{"compound": "CrBr3", "space_group": "R-3", "experimental value": "formation enthalpy -427 kJ/mol (298 K)", "method": "r2SCANh", "formation energy [eV/atom]": -1.16}
{"compound": "magnetite (Fe3O4)", "space_group": "Fd-3m", "experimental value": "a = 8.394 Å (magnetite, inverse spinel, Fe:O ratio 0.750)", "method": "rVV10", "lattice constant a [Å]": 8.415}
{"compound": "silicon-I", "experimental value": "refractive index 3.42 (at 4000 nm)", "method": "PBE0", "remark": "of the electrons alone, at long wavelengths", "refractive index": 3.31, "birefringence": 0.000}
{"compound": "rhombohedral bismuth telluride", "experimental value": "volume 33.87 Å³/atom (diffraction)", "method": "PET-OMat (a learned potential that was trained on PBE), at its own relaxed structure and not DFT's", "volume [Å³/atom]": 37.1}
{"compound": "phenacite (beryllium silicate)", "experimental value": "a = 12.47, c = 8.25 Å (diffraction)", "method": "RPBE", "lattice constant a [Å]": 12.676, "lattice constant c [Å]": 8.385}
{"compound": "α-CsCl", "space_group": "Pm-3m", "experimental value": "formation enthalpy -2.305 eV/atom (CsCl type, 298 K)", "method": "r2SCANh", "formation energy [eV/atom]": -2.26}
{"compound": "K3Ta2AsS11", "space_group": "Cc", "method": "LAK", "lattice constant a [Å]": 14.474, "lattice constant b [Å]": 12.654, "lattice constant c [Å]": 9.704, "cell angle β [degrees]": 100.46}
{"compound": "orthorhombic bismuth tantalate", "space_group": "Pnna", "experimental value": "BiTaO4 (P-1): band gap 2.77 eV (powder, UV-visible diffuse reflectance)", "method": "hybrid DFT (HSE06)", "calculated least direct gap [eV]": 4.56}
{"compound": "tetragonal BaMn₂P₂", "space_group": "I4/mmm", "method": "HSEsol", "elastic constant C33 [GPa]": 91.1, "elastic constant C44 [GPa]": 27.8, "elastic constant C66 [GPa]": 43.0}
{"compound": "rhombohedral thorium(IV) nitride", "space_group": "R3̄m", "experimental value": "volume 16.96 Å³/atom (diffraction)", "method": "DFT (r2SCAN)", "volume [Å³/atom]": 17.0}
{"compound": "Fe2B2O5", "space_group": "P-1", "experimental value": "a = 3.231, b = 6.157, c = 9.355 Å (single crystal, single-crystal diffraction, on the paper's own axes)", "method": "PBE+U", "lattice constant a [Å]": 3.333, "lattice constant b [Å]": 6.182, "lattice constant c [Å]": 9.511, "cell angle α [degrees]": 104.19, "cell angle β [degrees]": 91.51, "cell angle γ [degrees]": 91.61}
{"compound": "orthorhombic barium manganese fluoride", "space_group": "Cmc2₁", "method": "PBE+D3", "elastic constant C33 [GPa]": 66.4, "elastic constant C44 [GPa]": 16.9, "elastic constant C66 [GPa]": 20.8}
{"compound": "orthorhombic potassium trihydrogen selenite", "space_group": "Pbcn", "experimental value": "optical gap 4.9 eV (single crystal, 298 K, approximate value, optical absorption edge)", "method": "DFT (LDA)", "calculated least direct gap [eV]": 4.31}
{"compound": "orthorhombic cesium tetrachlorocuprate", "space_group": "Pnma", "method": "PBE0", "formation energy [eV/atom]": -1.57}
{"compound": "spinel MnV₂O₄", "method": "vdW-DF2", "formation energy [eV/atom]": -2.38}
{"compound": "cubic Laves phase GdRh₂", "experimental value": "saturation moment per atom 2.27 μB (cubic Laves)", "method": "r2SCAN+rVV10", "net magnetic moment [μB/atom]": 2.34}
{"compound": "spinel iron chromite", "experimental value": "C44 116.7 GPa (chromite, single crystal, 298 K)", "method": "hybrid DFT (HSE06)", "elastic constant C33 [GPa]": 258, "elastic constant C44 [GPa]": 90.9, "elastic constant C66 [GPa]": 90.9}
{"compound": "monoclinic AlVTe₂O₈", "space_group": "P2₁/c", "method": "HSE06+D3", "formation energy [eV/atom]": -1.85}
{"compound": "Cs2AgF4", "space_group": "Cmce", "method": "LAK", "lattice constant a [Å]": 14.363, "lattice constant b [Å]": 6.453, "lattice constant c [Å]": 6.441}
{"compound": "half-Heusler TiCoSb", "space_group": "F-43m", "method": "vdW-DF2", "elastic constant C33 [GPa]": 205, "elastic constant C44 [GPa]": 53.9, "elastic constant C66 [GPa]": 53.9}
{"compound": "cubic barium zirconate", "space_group": "Pm3̄m", "method": "BLYP", "remark": "the highest of several", "LO phonon at Γ [cm⁻¹]": 644}
{"compound": "wurtzite GaN", "space_group": "P63mc", "experimental value": "refractive index 2.3 (wurtzite, 300 K)", "method": "HSEsol", "remark": "of the electrons alone, at long wavelengths", "refractive index": 2.26, "birefringence": 0.0311}
{"compound": "orthorhombic Cr₃B₄", "space_group": "Immm", "experimental value": "volume 8.20 Å³/atom (diffraction)", "method": "optB86b-vdW", "volume [Å³/atom]": 7.9}
{"compound": "sphene (calcium titanium silicate)", "space_group": "C2/c", "experimental value": "bulk modulus 131.4 GPa (titanite structure, A2/a, isothermal, high-pressure phase, fit to data above 3.6 GPa, K' fixed at 4, high-pressure X-ray diffraction)", "method": "DFT-PBEsol", "bulk modulus [GPa]": 129}